Compound; Symmetry; lab value; Functional; V/N [Å³/atom]
diindium pentatelluride (In2Te5); I4/m; In2Te5 (C2/c): volume = 35.19 Å³/atom (diffraction); PET-OMAD-S (machine-learned potential); 33.2